Calculated properties

C₆H₆N₂O₄S (space group Cc), +0.75% shear strain between [001] and [010] by revM06 => calculated Eg^dir 5.724 eV
wurtzite-stannite Cu2CdGeS4 (space group Pmn21), +1% biaxial strain in the (010) plane by HSE06 => lattice parameter along the a axis 7.814 Å, unit-cell edge length b 6.521 Å, c lattice constant 6.380 Å, calculated density 4.499 g/cm³, mean distance to the closest neighbouring atom 2.297 Å, shortest S nearest-neighbour distance 2.232 Å [observed: Cu2CdGeS4 (Pmn21): a = 7.705 Å (powder X-ray diffraction, on the paper's own axes); unstrained Cu2CdGeS4 (wurtz-stannite, Pmn21): density 4.595 g/cm³ (300 K, X-ray)]
CdBi2O6 (space group C2), on the lattice of ZnBi2O6 by r²SCAN => mean distance to the closest neighbouring atom 2.064 Å, ⟨d⟩ from the Cd site to its 4 NNs 2.156 Å
Al5Ga3P4As4 (space group P1), -4.5% uniaxial strain along [100], other dimensions held by PBEsol => density of states N(E) averaged over approximately EF ± 0.4 eV 0.264 states/eV per atom, strain energy 16.38 meV atom⁻¹, σ (uniaxial, tension positive) -7.355 GPa
CsOS₂V₂ (space group P4/mmm) by r²SCAN => density of states N(E) averaged over approximately EF ± 0.4 eV 0.301 states/eV per atom, GH 41.87 GPa, VRH Young's modulus 101.8 GPa, largest single-site spin moment (m_max) 1.735 μB, Voigt-Reuss-Hill Poisson ratio ν_VRH 0.215, polycrystalline longitudinal elastic wave velocity vl 5.132 km s⁻¹
As₂S₅ (space group C2/m) by optB88-vdW (remark: doubtful: it includes the strain energy of another functional's geometry) => ΔEf -0.23 eV atom⁻¹ [observed: As2S5 (phase not stated): formation enthalpy -146 kJ/mol (298 K)]
AgCo₂Mg₆ (space group P-3m1) by r²SCAN => density of states N(E) averaged over approximately EF ± 0.2 eV 0.380 states/eV per atom, electron spin polarization in an energy window around EF -24.51 %, GH 32.49 GPa, VRH Young's modulus 81.39 GPa, C11 113.3 GPa, C12 33.09 GPa
O₈U₃ (space group P-31m) by MACE-MPA-0 (machine-learned potential) => atomic volume 14.2 Å³ per atom [observed: volume 15.12 Å³/atom (diffraction)]